Simulation summary

According to PBEsol, Zr2CdZn6 intermetallic (space group P6/mmm) has a DOS within ~0.2 eV of E_F of 0.557 states/eV per atom.

According to PBEsol, the hafnium vanadium titanium nitride HfVTi2N4 (space group Cmmm) has a θ_D^el of 748.3 K.

At the HSE06 level, CdIn4P4Se (space group R3m) (shear strain of +3.6% between the [1-100] and [11-20] directions) shows a lowest Γ-point phonon frequency excluding acoustic modes (imaginary reported as negative) of 34.07 cm-1.

According to MS1, the bismuth scandium oxide BiScO3 (space group R3c) has an average volume per atom of 14.0 Å³ per atom. Experiment gives BiScO3 (C2) a volume of 13.73 Å³/atom (diffraction).

According to HSE06, Ga2AsN (space group Cm) has a ΔH_f of -0.30 eV per atom.

At the r²SCAN level, CaLiScIn intermetallic (space group F-43m) (in the unit cell of CaMgScIn) (remark: without LO-TO splitting) shows a maximum zone-center phonon frequency (no LO-TO splitting) of 273 cm-1.

At the LDA level, NbIn3 intermetallic (space group I4/mmm) shows a DOS within ~0.2 eV of E_F of 0.243 states/eV per atom and an average electron speed at the Fermi level of 2.787 10⁵ m/s.

At the G0W0+BSE level, TeO3 (space group R-3c) (+1.6% [0001] uniaxial strain, lateral dimensions fixed) shows an index of refraction at 589 nm (excitons included) of 2.108.

At the HSE06 level, LiMgCuSn intermetallic (space group F-43m) (remark: without LO-TO splitting) shows a maximum zone-center phonon frequency (no LO-TO splitting) of 347 cm-1.

At the r2SCAN+D3(BJ) level, SrSi (space group R-3m) shows a DOS within ~0.2 eV of E_F of 0.590 states/eV per atom and an average electron speed at the Fermi level of 4.971 10⁵ m/s.

According to PET-OMat-S (machine-learned potential), the manganese palladium germanide Mn2PdGe (space group P4/mmm) has a lowest Γ-point phonon frequency excluding acoustic modes (imaginary reported as negative) of 140.4 cm-1.

At the SevenNet-0 (machine-learned potential) level, the titanium lead oxide TiPb2O6 (space group P-31m) shows a c44 of 92.35 GPa, a ν_VRH of 0.291, a speed of sound (longitudinal, polycrystalline) of 5.084 km/s, a speed of sound (shear waves, polycrystal) of 2.762 km/s and a θ_D^el of 393.8 K.